Calculated properties

- Ag2Al2SeS3 (C2): MACE-MPA-0 (machine-learned potential) average volume per atom 22.7 Å^3/atom
- ordered Mg0.5Zn0.5O (P4/mmm): rigid-ion Morse (force field) average volume per atom 9.3 Å^3/atom
- GaAlPN (I212121): WC average volume per atom 15.2 Å^3/atom
- cuprite (Cu2O): GGA-PBEsol average volume per atom 12.6 Å^3/atom [experimental value: volume 12.97 Å³/atom (diffraction)]
- Ta3NbV2N6 (P3): RPBE average volume per atom 11.1 Å^3/atom
- BiBr3 (P-31m): PBE+D3(BJ) average volume per atom 35.4 Å^3/atom [experimental value: BiBr3 (C2/m): volume 36.37 Å³/atom (diffraction)]
- 4H-GaSe: rev-vdW-DF2 average volume per atom 25.0 Å^3/atom [experimental value: volume 24.41 Å³/atom (diffraction)]
- InAlO3 (R32): DFT-LDA average volume per atom 10.3 Å^3/atom
- LaOs2Si2 (I4/mmm): GGA-PBEsol average volume per atom 17.5 Å^3/atom
- WSn2 (P6222): r²SCAN average volume per atom 19.4 Å^3/atom
- ZrGa2-type TiAl2: GGA-PBE average volume per atom 16.0 Å^3/atom [experimental value: volume 16.09 Å³/atom (diffraction)]
- CaCd3F8 (Pm-3m): DFT-LDA average volume per atom 12.3 Å^3/atom
- CdSnS3 (R-3): MACE-MPA-0 (machine-learned potential) average volume per atom 22.7 Å^3/atom
- zinc-blende Si0.5Ge0.5: GFN1-xTB (tight binding) average volume per atom 23.1 Å^3/atom
- Li2Ga2SO3 (Pc): SevenNet-0 (machine-learned potential) average volume per atom 13.2 Å^3/atom
- WMoS3O (Amm2): GGA-PBEsol average volume per atom 15.9 Å^3/atom
- ThSbTe (P4/nmm): PET-OMat-S (machine-learned potential) average volume per atom 30.2 Å^3/atom
- ScAlN2 (C2/m): GGA-PBEsol average volume per atom 9.9 Å^3/atom
- AlIn2GaN4 (Pm): DFT-LDA average volume per atom 12.9 Å^3/atom
- Al4PAs3 (Pmm2): RPBE average volume per atom 23.4 Å^3/atom
- LiPd2AsO4 (P4/nmm): SevenNet-0 (machine-learned potential) average volume per atom 13.0 Å^3/atom
- ε-GaTe (P-6m2): PBEsol+D3 average volume per atom 29.7 Å^3/atom [experimental value: GaTe (C2/m): volume 29.94 Å³/atom (diffraction)]
- LiTi2S4 (Fd-3m): AM05 average volume per atom 18.3 Å^3/atom
- Mg2CdHg2S2Te3 (Cm): DFT-LDA average volume per atom 28.6 Å^3/atom
- 2H-LaBr2: PBE+D3(BJ) average volume per atom 32.8 Å^3/atom [experimental value: volume 33.71 Å³/atom (diffraction)]
- hexagonal GaS: DFT-LDA average volume per atom 20.9 Å^3/atom [experimental value: volume 21.57 Å³/atom (diffraction)]
- ZrTiSi2N4O2 (P1): MACE-MPA-0+D3(BJ) (machine-learned potential) average volume per atom 14.3 Å^3/atom
- Sn3SeTe2 (P-3m1): PET-OMAD-S (machine-learned potential) average volume per atom 29.3 Å^3/atom
- TaNbN2 (Imm2): DFT-LDA average volume per atom 10.4 Å^3/atom
- TiVO4 (Pmn21): MACE-MPA-0 (machine-learned potential) average volume per atom 17.0 Å^3/atom
- α-cristobalite SiO2 (P41212): DFT-LDA average volume per atom 13.8 Å^3/atom [experimental value: volume 14.36 Å³/atom (301 K, diffraction)]
- Co2PdNi (R-3m): EAM (force field) average volume per atom 12.2 Å^3/atom